Simulation summary

With DFT (PBEsol), we obtain for Sn2SeTe (Pmmn) a ΔH_f of -0.36 eV per atom.

Calculations on MgAs2 (I4_122) with r2SCAN meta-GGA yield a V/N of 24.1 Å³/atom.

Calculations on Cr3Si (Pm-3n) (biaxial ε_∥ = -1.2%, (001) plane) with revTPSS yield a V/N of 10.9 Å³/atom. Experimentally, unstrained Cr3Si (Pm-3n) has a volume of 11.81 Å³/atom (diffraction).

Calculations on Na2Pt3Se4 (Fmmm) with DFT (PBEsol) yield a calculated bandgap of 0.00 eV.

With HSE06 hybrid DFT, we obtain for ordered Ba0.75Ca0.25Te (Cmmm) (+2% equibiaxial strain in (001), other strain components zero) a calculated bandgap of 2.33 eV.

Calculations on ZrRhSb (F-43m) with r2SCAN meta-GGA yield a length of lattice vector a of 6.297 Å, a ρ of 8.405 g cm⁻³ and a mean distance to the closest neighbouring atom of 2.727 Å. In experiments on it, a = 6.261 Å.

With DFT (PBEsol), we obtain for CsSrCO3F (P-6m2) (+0.75% biaxial strain in the (11-20) plane) a lowest zone-centre optic mode frequency (negative when imaginary) of 85.48 cm^-1, an orientationally averaged electronic relative permittivity ε_r,∞ of 2.593 and a static refractive index n(0) averaged over directions of 1.610.

Calculations on Co2PtPdSi2 (P4mm) with PET-OMat-S (machine-learned potential) yield a ΔH_f of -0.55 eV per atom.